Computed values

tetragonal lithium oxide in P4_2/mnm (uniaxial strain ∥ [100]: -0.75%) was studied in PBEsol, where its energy relative to the unstrained cell equals 0.017 meV/atom and its uniaxial stress, positive in tension equals -0.074 GPa.
Within HSE06, tetragonal Cl2CsNa in P4/nmm is found to have a formation energy of -1.97 eV per atom.
Within PBEsol, Al4PAs2Sb in R3m is found to have an elastic constant C13 of 36.91 GPa, an elastic constant C33 of 136.4 GPa, an elastic constant C44 of 32.16 GPa, a Poisson's ratio (Hill average) of 0.272, a Vickers hardness (empirical estimate) of 5.603 GPa and a longitudinal speed of sound in a polycrystal of 5.746 km/s.
Within r2SCAN+rVV10, Ni3Zn3Ga in R-3m is found to have a formation energy of -0.24 eV per atom.
Within HSEsol, cubic AgCd2Sc in Fm-3m (+1.6% (111) biaxial strain) is found to have a volume of 19.7 Å³ per atom.
orthorhombic Ag2GeHgS2Te2 in Fmm2 was studied in PET-OMAD-S (machine-learned potential), where its bulk modulus equals 50 GPa.
Within PET-OMAD-S (machine-learned potential), tetragonal Mg5Zr3 in I4/mmm (remark: without LO-TO splitting) is found to have a highest zone-center phonon of 279 cm⁻¹.
monoclinic CuC4N2H4Cl2 in C2/m (at 3 GPa) was studied in r2SCAN+D3(BJ), where its lattice constant a equals 11.41 Å, its lattice constant b equals 6.742 Å, its lattice constant c equals 3.503 Å, its density equals 2.671 g/cm³, its mean distance to the nearest neighbour equals 1.371 Å and its shortest distance from N to its first shell of neighbours equals 1.333 Å. In the lab, CuC4N2H4Cl2 (C2/m) shows a = 11.971, b = 6.849, c = 3.701 Å (single crystal, single-crystal X-ray diffraction, on the paper's own axes).
tetragonal KLiS2Zn in I-4m2 was studied in r2SCAN, where its formation energy equals -1.33 eV per atom.
Within LDA, B2 rhodium aluminide (-1% (111) biaxial strain) is found to have a lowest optical phonon at the zone centre (negative if imaginary) of 285.4 cm⁻¹.
Within HLE16, cubic AgAsBa2 in Fm-3m (remark: doubtful) is found to have a mean electronic relative permittivity of 17.25 and a long-wavelength refractive index (mean over directions) of 4.153.
tetragonal O5VW in P4/n was studied in rVV10 (remark: doubtful), where its hole mass (harmonic mean over directions) equals 2.661 m_e.
L12 Fe3Ga in Pm-3m was studied in HISS, where its density of states within about 0.2 eV of the Fermi level equals 0.585 states/eV per atom, its spin polarisation near the Fermi level equals -61.14 % and its largest spin moment on one atom equals 3.060 μB. When Fe3Ga (Fm-3m) is measured, the ordered moment is 1.7 μB (for Fe).
half-Heusler BiFeNb was studied in LDA, where its hole mass (harmonic mean over directions) equals 0.926 m_e.
hexagonal NiSiTa in P-62m (fixed ZrNiSi cell) was studied in optB86b-vdW, where its density of states within about 0.2 eV of the Fermi level equals 0.855 states/eV per atom.
tetragonal GeSiTa2Ti2 in P4mm was studied in PBEsol (remark: doubtful), where its Drude plasma energy (along c) equals 2.832 eV.
hexagonal AlAuHf in P-6m2 was studied in SCAN (remark: doubtful: it includes the strain energy of another functional's geometry), where its energy relative to the F-43m structure equals 58.51 meV/atom.
Within HSE06, tetragonal CuOSY in P4/nmm (at 5 GPa) is found to have a computed band gap of 2.97 eV.
monoclinic AuSe4W in P2/m was studied in SevenNet-0 (machine-learned potential) (remark: doubtful: it relaxed to a cell whose proportions differ from the given one's by over 8%), where its shear modulus (Hill average) equals 10.43 GPa, its Young's modulus (Hill average) equals 27.17 GPa, its highest zone-centre vibration of the computed cell equals 201.2 cm⁻¹, its Poisson's ratio (Hill average) equals 0.303, its longitudinal speed of sound in a polycrystal equals 2.127 km/s and its transverse speed of sound in a polycrystal equals 1.132 km/s.
Within LDA, trigonal BiCdI6Rb in P312 is found to have a computed smallest direct gap of 2.624 eV.
Within TM, monoclinic Cs3In2O6Tl in C2/m is found to have a volume of 17.4 Å³ per atom.
trigonal AsGa6N2P3 in P3m1 (+2% (0001) biaxial strain) was studied in PBEsol, where its density of states within about 0.4 eV of the Fermi level equals 0.063 states/eV per atom, its energy relative to the unstrained cell equals 8.242 meV/atom and its mean in-plane stress, positive in tension equals 3.693 GPa.
rhombohedral Au4CaSb2 in R-3m was studied in PBEsol, where its lowest optical phonon at the zone centre (negative if imaginary) equals -33.05 cm⁻¹.
Within HSE06, orthorhombic magnesium orthogermanate in Imma is found to have a computed band gap of 4.95 eV. Experimentally, Mg2GeO4 (spinel, Fd-3m) has an optical gap of 5.1 eV (film, spectroscopic ellipsometry).
tetragonal SeTe7Zn8 in P-4m2 was studied in BLYP+D3(BJ), where its formation energy equals -0.35 eV per atom.
LaHI2 in P63/mmc was studied in HSE06+D3(BJ), where its electron effective mass equals 0.91 electron masses.
Within PBEsol, SrMo2Si2C in P4/mmm is found to have a volume of 16.2 Å³ per atom.
Ca2InCuP2 in P-6m2 was studied in HSE06, where its density of states within about 0.2 eV of the Fermi level equals 0.326 states/eV per atom, its elastic constant C11 equals 45.78 GPa, its elastic constant C12 equals 117.6 GPa, its elastic constant C13 equals 23.45 GPa, its elastic constant C33 equals 67.08 GPa and its elastic constant C44 equals 18.14 GPa.
BaAlGaSiSe6 in P1 was studied in PBEsol, where its electron effective mass equals 0.41 electron masses.
monoclinic BaNbO6Ta in Cm (uniaxial strain ∥ [001]: +1.5%) was studied in PBEsol, where its computed band gap equals 3.60 eV.
trigonal LiMgNaSe2 in P3m1 (fixed NaLiMgS2 cell) was studied in HSE06, where its computed smallest direct gap equals 3.644 eV.
CsRbOsO4 in I-4 was studied in PBEsol, where its static dielectric constant equals 5.2.